{"compound": "AuGeTe4", "space_group": "C2/m, monoclinic", "system": "-1.2% (010) biaxial strain", "method": "GGA-PBEsol", "unit-cell edge length a [Å]": 12.48, "unit cell dimension b [Å]": 4.229, "length of lattice vector c [Å]": 7.000, "crystal density [g/cc]": 8.419, "average nearest-neighbor distance [Å]": 2.795, "min. Te–1NN distance [Å]": 2.757}
{"compound": "C3Ge3Si2", "space_group": "Pmm2", "method": "r²SCAN", "mean atomic volume [Å^3/atom]": 14.5}
{"compound": "Hg4CdSeTe4", "space_group": "R3m", "system": "+3.6% shear strain between [11-20] and [0001]", "method": "r2SCAN+rVV10", "calculated bandgap energy [eV]": 0.00}
{"compound": "Sn4GeSi3", "space_group": "R3m, rhombohedral", "system": "+2.25% shear deformation between [1-100] and [0001]", "method": "SevenNet-l3i5 (machine-learned potential)", "minimum optical phonon frequency ω_min at the Γ point (imaginary modes negative) [1/cm]": 21.92}
{"compound": "ScPbIO6", "space_group": "P312, trigonal", "method": "LDA", "remark": "doubtful: it includes the strain energy of another functional's geometry", "ΔH_f [eV per atom]": -1.70}
{"compound": "RbInO2", "space_group": "R-3m", "method": "MACE-MPA-0 (machine-learned potential)", "mean atomic volume [Å^3/atom]": 16.2}
{"compound": "CrRh2Sn", "space_group": "I4/mmm, tetragonal", "system": "-2% strain applied along the [110] axis", "method": "SevenNet-l3i5 (machine-learned potential)", "mean atomic volume [Å^3/atom]": 15.3}
{"compound": "WHfSe3Te", "space_group": "P3m1, trigonal", "method": "r2SCAN+rVV10", "mean atomic volume [Å^3/atom]": 23.7}
{"compound": "MnFe7", "space_group": "Fm-3m, cubic", "method": "HSE", "mean atomic volume [Å^3/atom]": 13.2}
{"compound": "L10 FePt", "system": "+2% strain applied along the [100] axis", "observed": "unstrained FePt (P4/mmm): net moment 1.7 μB/atom", "method": "HSE", "net magnetization [Bohr magnetons per atom]": 1.85}
{"compound": "MgCu2GeTe3Se", "space_group": "Cm", "method": "r²SCAN", "mean atomic volume [Å^3/atom]": 26.9}
{"compound": "SrCP2", "space_group": "R-3m, rhombohedral", "method": "GGA-PBEsol", "remark": "doubtful", "direction-averaged optical dielectric constant": 8.005, "static refractive index n(0) averaged over directions": 2.829}
{"compound": "NaSrAlH6", "space_group": "F-43m, cubic", "method": "HSE", "ΔH_f [eV per atom]": -0.34}
{"compound": "Be3CdTe4", "space_group": "P-43m, cubic", "method": "HSE", "calculated bandgap energy [eV]": 2.69}
{"compound": "Hg2PtCu3", "space_group": "P-3m1, trigonal", "method": "r2SCAN+SOC", "ΔH_f [eV per atom]": 0.02}
{"compound": "C54 TiSi2", "system": "+1% (010) biaxial strain", "observed": "TiSi2 (Fddd): a = 4.8, b = 8.27, c = 8.55 Å (quoted from Rosenkranz and Frommeyer, on the paper's own axes); unstrained TiSi2 (Fddd): density 4.1 g/cm³", "method": "r²SCAN", "unit-cell edge length a [Å]": 4.829, "unit cell dimension b [Å]": 8.222, "length of lattice vector c [Å]": 8.603, "crystal density [g/cc]": 4.046, "average nearest-neighbor distance [Å]": 2.551, "min. Ti–1NN distance [Å]": 2.569}